Computed values

rhombohedral GeSe; SevenNet-0 (machine-learned potential); cell volume per atom 24.5 Å³ per atom; vs expt.: GeSe (Pnma): volume 22.91 Å³/atom (diffraction)
ilmenite ZnSnO3; DFT (PBEsol); cell volume per atom 11.7 Å³ per atom
YSc4AlIn2N8 (space group Pm); DFT (PBEsol); cell volume per atom 11.6 Å³ per atom
Th3Sc (space group Pm-3m); r²SCAN+rVV10; cell volume per atom 30.4 Å³ per atom
Pb2TeS (space group P4/mmm); DFT (r2SCAN); cell volume per atom 30.9 Å³ per atom
CuNiSe2 (space group P3m1); SevenNet-l3i5 (machine-learned potential); cell volume per atom 19.0 Å³ per atom
rhombohedral graphite (C); vdW-DF-C09; cell volume per atom 8.5 Å³ per atom; vs expt.: volume 8.74 Å³/atom (diffraction)
MgSiO3 (space group C2/m); SevenNet-0 (machine-learned potential); cell volume per atom 10.4 Å³ per atom; vs expt.: MgSiO3 (Pbca): volume 10.41 Å³/atom (diffraction)
tetragonal MoO2; PET-OMat-S (machine-learned potential); cell volume per atom 12.0 Å³ per atom; vs expt.: volume 11.02 Å³/atom (diffraction)
Cd6Hg2SeSTe6 (space group R3m); PET-MAD-S 1.6 (machine-learned potential); cell volume per atom 33.2 Å³ per atom
Sn2GeSeTe2 (space group P3m1); PET-OMat-S (machine-learned potential); cell volume per atom 30.0 Å³ per atom
Al4P2AsSb (space group R3m); DFT (PBE); cell volume per atom 23.6 Å³ per atom
InAlGa2P4 (space group Cm); GFN1-xTB (tight binding); cell volume per atom 22.9 Å³ per atom
PbCd2Sn2S5 (space group I4/mmm); DFT (PBE); cell volume per atom 23.9 Å³ per atom
Ga2AlP3 (space group Imm2); PET-OMat-S (machine-learned potential); cell volume per atom 20.9 Å³ per atom
15R-ZnS; Stillinger-Weber (force field); cell volume per atom 19.7 Å³ per atom; vs expt.: volume 19.85 Å³/atom (15-layer polytype, diffraction)
Cu4In3Sn (space group Pmm2); DFT (PBE); cell volume per atom 18.4 Å³ per atom
InGa2Sb3 (space group Imm2); DFT (PBE); cell volume per atom 32.1 Å³ per atom
Rh2CdGe3 (space group Fmm2); DFT (LDA); cell volume per atom 16.0 Å³ per atom
B2S2Te (space group P-3m1); PBE+D3(BJ); cell volume per atom 15.9 Å³ per atom
Mn4Pt5Ni7 (space group Cmm2); DFT (PBEsol); cell volume per atom 12.4 Å³ per atom
Na2PdI2Br4 (space group I4/mmm); DFT (PBEsol); cell volume per atom 30.6 Å³ per atom
GaAl4 (space group C2/m); DFT (PBEsol); cell volume per atom 16.5 Å³ per atom
WN (space group P63mc); SevenNet-0 (machine-learned potential); cell volume per atom 11.9 Å³ per atom; vs expt.: WN (P-6m2): volume 10.23 Å³/atom (diffraction)